PBEsol gives BaSrZrTiO$_6$ in Pmm2 ((001) biaxial strain, ε = +4.5%) (remark: doubtful) a hole conductivity effective mass (directional harmonic mean) of 1.612 m₀. GFN1-xTB (tight binding) gives HfTi$_3$O$_8$ in C2/m ((001) biaxial strain, ε = +3.6%) a volume of 10.1 A^3/atom. MACE-MPA-0 (machine-learned potential) gives LuIn3 in Pm-3m a compression modulus of 55 GPa. PBE+D3(BJ) predicts that Hf$_3$ZrS$_8$ in C2/m has a volume of 21.6 A^3/atom. PBE gives cubic SrTiO$_3$ in Pm-3m ((110) biaxial strain, ε = +2%) a volume of 12.6 A^3/atom. When unstrained SrTiO3 (Pm-3m) is measured, the volume is 11.91 Å³/atom (diffraction). PET-OMAD-S (machine-learned potential) predicts that Ge$_3$Sn in P2$_1$/m (+1.6% equibiaxial strain in (001), other strain components zero) has a total energy per atom referenced to zero strain of 4.886 meV/atom and a half-trace of the in-plane stress tensor (compression negative) of 1.843 GPa. GLLB-SC gives W$_3$MoS$_2$Se$_6$ in Pm (-1.5% uniaxial deformation along [010]) a theoretical minimum direct band gap of 1.511 eV. PBE0 predicts that In$_4$AlP$_2$Sb$_3$ in Imm2 has a theoretical minimum direct band gap of 1.194 eV. PBE predicts that Sb in Pm-3m has a volume of 29.9 A^3/atom. In experiments on Sb (Pm-3m), the volume is 31.55 Å³/atom (diffraction). PBEsol predicts that CdZn$_3$SO$_3$ in Pm has a wavenumber of the lowest-lying optical phonon at the Brillouin zone centre (negative if imaginary) of 41.67 cm⁻¹. HSE06@PBE predicts that LuGaAl$_2$O$_6$ in R3 ((10-10) biaxial strain, ε = -1.2%) has a theoretical minimum direct band gap of 5.835 eV. SevenNet-l3i5 (machine-learned potential) gives Ir8GeSi7 in R3 a G$_{Hill}$ of 35.15 GPa, a Young's modulus E in the Hill approximation of 100.6 GPa, a C11 of 299.1 GPa, a C12 of 228.8 GPa, a C13 of 208.1 GPa and a C33 of 287.5 GPa. PBE gives Pd$_2$IrNiGe$_2$ in P-6m2 a D(E) averaged from about 0.2 eV below to about 0.2 eV above E$_F$ of 0.489 states/eV per atom. rigid-ion Morse (force field) gives Fe2O3 in R-3c (-3% uniaxial strain along [0001]) a volume of 9.4 A^3/atom. Measurements on unstrained Fe2O3 (R-3c) find a volume of 10.09 Å³/atom (diffraction). HSE06@PBE gives ZrO$_2$ in P4$_2$/nmc (-2% uniaxial deformation along [110]) a theoretical minimum direct band gap of 6.123 eV. Experiment gives ZrO2 (tetragonal, P42/nmc) a smallest direct gap of 5.87 eV (film, nanostructure, 5 nm layers in Al2O3 nanolaminate, Al2O3 absorption subtracted, optical transmission and reflection). CHGNet 0.3.0 (machine-learned potential) gives anatase TiO$_2$ in I4$_1$/amd ((001) biaxial strain, ε = -1.5%) a total energy per atom referenced to zero strain of 3.634 meV/atom and a half-trace of the in-plane stress tensor (compression negative) of -3.459 GPa. PET-OMat-S (machine-learned potential) predicts that Zr$_2$Al in I4/mcm ((001) biaxial strain, ε = +1.6%) has a volume of 21.3 A^3/atom. PET-OMAD-S (machine-learned potential) gives K$_2$Si$_2$O$_5$ in I4$_1$/a ((110) biaxial strain, ε = -2%) a total energy per atom referenced to zero strain of 2.170 meV/atom and a half-trace of the in-plane stress tensor (compression negative) of -0.940 GPa. PBEsol predicts that Cd$_2$Ga$_3$Al$_3$ in P-4m2 has a volume of 18.4 A^3/atom. PW91 gives RhCo in P-3m1 (remark: doubtful: it includes the strain energy of another functional's geometry) an E$_{form}$ of 0.05 eV atom⁻¹. PBEsol predicts that Li2Cu2NCl in Immm (+0.5% biaxial strain in the (010) plane) has a maximum distance from Li to its first-shell neighbors of 2.006 Å and a strain along the (010) plane normal of -0.285 %. PET-MAD-S 1.6 (machine-learned potential) predicts that η-AuSn4 in Ccce (-3.6% biaxial strain in the (100) plane, other dimensions held) has a total energy per atom referenced to zero strain of 28.04 meV/atom and a half-trace of the in-plane stress tensor (compression negative) of -5.319 GPa. rev-vdW-DF2 gives delta-TaN in Fm-3m a Fermi velocity averaged over the Fermi surface of 10.11 10⁵ m/s. PBE predicts that In4O4SSe in Pmmm (+1% biaxial strain in the (001) plane) has a theoretical bandgap energy of 0.00 eV. GFN1-xTB (tight binding) predicts that Co$_3$Ni$_2$Si$_{10}$ in C2/m has a G$_{Hill}$ of 34.53 GPa, a Young's modulus E in the Hill approximation of 95.42 GPa, a Hill-averaged Poisson ratio of 0.382, a longitudinal wave speed c$_L$ in a polycrystal of 6.314 km/s, a shear sound speed (polycrystalline) of 2.762 km/s and a Debye temperature derived from elastic moduli of 384.7 K. MACE-MPA-0 (machine-learned potential) predicts that SiGe in Pmma ((100) biaxial strain, ε = -2.4%) (remark: without LO-TO splitting) has an ω$_{max}$(Γ) of 435 cm⁻¹. Experiment gives Si0.5Ge0.5 (diamond-type random alloy, Fd-3m) a highest zone-centre phonon of 490 cm⁻¹ (film, 300 K, Raman scattering). GLLB-SC predicts that PbCdS$_2$ in P3m1 (under 1 GPa pressure) (remark: doubtful) has a hole conductivity effective mass (directional harmonic mean) of 0.834 m₀. r2SCAN gives Pb3CdTe4 in I4/mmm a volume of 33.2 A^3/atom. MS2 predicts that Mo$_2$NbW$_2$C$_5$ in R-3m (under 10 GPa pressure) has a D(E) averaged from about 0.2 eV below to about 0.2 eV above E$_F$ of 0.506 states/eV per atom. PBEsol gives Mg2YPO2 in I4/mmm (on the lattice of Mg2ScPO2) a theoretical bandgap energy of 0.00 eV. rev-vdW-DF2 gives Ti$_4$Se$_3$Te$_5$ in P3m1 (with the lattice vectors of Mo$_4$Se$_3$Te$_5$) a D(E) averaged from about 0.4 eV below to about 0.4 eV above E$_F$ of 0.807 states/eV per atom. LDA predicts that MgCd$_2$S$_3$ in P6$_3$mc (under 6 GPa pressure) has a volume of 21.9 A^3/atom.